Q: What does r2SCAN give for TaMoSi2C4 [P3m1]?
A: The bulk modulus B_0 is 215 GPa.

Q: What does LDA give for ZrPtS₄ [P2/m]?
A: The average electron effective mass is 0.42 m_e.

Task: estimate the PBEsol result for TaNb [Pmm2].
Answer: near-Fermi-level density of states (DOS, window half-width ≈ 0.4 eV) 1.370 states/eV per atom, Voigt–Reuss–Hill shear modulus 55.10 GPa, Young's modulus (Voigt–Reuss–Hill average) 151.1 GPa, highest Γ-point phonon frequency of the simulation cell 208.8 cm⁻¹, energy relative to the Fd-3m ordering -2.570 meV/atom and ν_VRH 0.371

Task: estimate the PBEsol result for La₅Ag₄Si [P4/mmm].
Answer: enthalpy of formation -0.3 eV per atom

Q: What does PBEsol give for Pb₂Cd₂SnSe₅ [R3m] (R3m order with 25% unlike pairs) (remark: doubtful)?
A: The E − E(R-3m order, 0% unlike pairs) is -3.880 meV/atom.

Q: What does MACE-MPA-0 (machine-learned potential) give for LaBiO4 [C2/c] (+0.5% uniaxial strain along [010])?
A: The atomic volume is 15 Å3/atom.

Task: estimate the r²SCAN+D3(BJ) result for C₅H₈F₄N₂O [C2/c] (-0.75% biaxial strain in the (001) plane).
Answer: theoretical lowest direct bandgap 4.923 eV

Q: What does r2SCAN give for Zn3N2 [Fmmm] (-2.4% uniaxial strain along [001])?
A: The theoretical electronic band gap is 0.0 eV.
When Zn3N2 (Ia-3) is measured, the band gap is 0.99 eV (film, optical gaps extrapolated to remove the Moss-Burstein shift).

Task: estimate the mTASK result for n-butane (C₄H₁₀) (at 4 GPa).
Answer: average electron effective mass 1.04 m_e

Task: estimate the PBEsol result for LuPd₅Al₄ [P4/mmm] (remark: without LO-TO splitting).
Answer: highest-frequency Γ mode without LO–TO splitting 327 cm⁻¹

Q: What does MACE-MPA-0 (machine-learned potential) give for Hg₅S₄Te [I-4]?
A: The bulk modulus B_0 is 41 GPa.

Q: What does r2SCAN give for FeMn₂Te₄ [C2/m]?
A: The near-Fermi-level density of states (DOS, window half-width ≈ 0.2 eV) is 0.474 states/eV per atom, the spin polarization near E_F is 22.88 % and the maximum spin magnetic moment on a single atom is 3.782 μ_B.

Q: What does PBEsol+D3(BJ) give for CO₂ [P4₂/mnm]?
A: The absorption edge at α = 10 μm⁻¹ is 8.025 eV, the reflectance at 589 nm is 4.484 %, the refractive index n (λ = 589 nm) is 1.537, the extinction coefficient k at 589 nm is 0.000, the refractive index n (λ = 193 nm) is 1.820 and the extinction coefficient k at 193 nm is 0.000.
In experiments on CO2 (solid, Pa-3), the refractive index is 1.41 (at 589 nm).

Task: estimate the LDA result for TiTaIrNi₅ [Pmm2] (-1.5% biaxial strain in the (010) plane, other dimensions held) (remark: doubtful: the average over energy may be far from the value at the Fermi level itself, and can even change the other way).
Answer: near-Fermi-level density of states (DOS, window half-width ≈ 0.2 eV) 0.365 states/eV per atom

Task: estimate the PBEsol result for Y3VO6 [R3].
Answer: atomic volume 13 Å3/atom

Task: estimate the PBEsol result for zinc-blende MgSe [F-43m].
Answer: ν_VRH 0.358, longitudinal wave velocity of the polycrystalline aggregate 4.558 km/s, shear sound speed (polycrystalline) 2.144 km/s and Debye temperature from elastic wave velocities 242.0 K